La2SeF2Cl2 (R-3m), +2.4% uniaxial strain parallel to [1-100]
functional: rVV10
V/N: 23.0 Å3/atom

Al3NAs2 (P3m1)
functional: PBEsol
V/N: 18.3 Å3/atom

SiS2 (Pnnm)
functional: SCAN
V/N: 17.2 Å3/atom
observed: SiS2 (I-42d): volume = 21.34 Å³/atom (diffraction)

Ca4La4IrRu (I4/mmm), biaxial ε_∥ = -0.5%, (001) plane
functional: PBEsol
V/N: 34.7 Å3/atom

Zr6NiInGa (P-6)
functional: HSE12
V/N: 20.8 Å3/atom

Sc2SbBi (P6_3/mmc), at 2 GPa
functional: HSE06
V/N: 25.6 Å3/atom

K2AlGaSe4 (I-4)
functional: r2SCAN
V/N: 28.8 Å3/atom

Lu3HfPd4 (Cm), -0.8% uniaxial strain parallel to [001]
functional: r2SCAN
V/N: 20.1 Å3/atom

KRbBi2S4 (C2)
functional: HSE06
V/N: 32.7 Å3/atom

LaCu2BiO2Se2 (P4mm)
functional: LDA
V/N: 17.0 Å3/atom

Co2NbSi2 (Fmmm)
functional: PET-OMat-S (machine-learned potential)
V/N: 12.9 Å3/atom

LaLuSeS (Cm)
functional: HSE12s
V/N: 23.7 Å3/atom

LiHg2BSe4 (I-4), -3% biaxial strain in the (001) plane
functional: PET-MAD-S 1.6 (machine-learned potential)
V/N: 22.5 Å3/atom

Pd3Pt2AuIn6 (Immm)
functional: optPBE-vdW
V/N: 18.8 Å3/atom

ZrOSe (P4/nmm)
functional: PET-MAD-S 1.6 (machine-learned potential)
V/N: 15.1 Å3/atom

SbSO (I4/mmm), +1% uniaxial strain parallel to [110]
functional: PBEsol
V/N: 17.2 Å3/atom